| formula | symmetry | system | experimental value | functional | remark | result |
|---|---|---|---|---|---|---|
| tetragonal C2SiTa2Zr | I4mm | - | - | HISS | - | DOS near EF (about ±0.2 eV) 0.228 states/eV per atom |
| inverse perovskite InLu3N | - | - | volume 20.39 Å³/atom (diffraction) | BEEF-vdW | - | volume per atom 20.8 A^3/atom |
| rhombohedral ErSe2Tl | R-3m | - | - | SevenNet-l3i5 (machine-learned potential) | without LO-TO splitting | maximum zone-center phonon frequency (no LO-TO splitting) 153 1/cm |
| tetragonal BNiRh2Ti | P4/mmm | - | - | LDA | - | E_f -0.40 eV per atom |
| AlBiSe | P21/m | -2.4% uniaxial strain along [010] | - | LDA | - | energy relative to the unstrained structure 3.939 meV/atom; uniaxial stress (tension positive) -1.365 GPa |
| monoclinic ordered Cu2Si0.5Ge0.5S3 | Cm | on the lattice of Cu4SiGeSe6 | - | PBEsol | - | lowest optical phonon frequency at Γ (imaginary shown as negative) 22.17 1/cm |
| Hf2ZrAg | P4/mmm | on the lattice of Hf2NbAg | - | HSE06 | - | theoretical bandgap 0.00 eV |
| tetragonal B4N5Sc | I-4m2 | - | - | SG4 | - | lowest optical phonon frequency at Γ (imaginary shown as negative) 42.36 1/cm |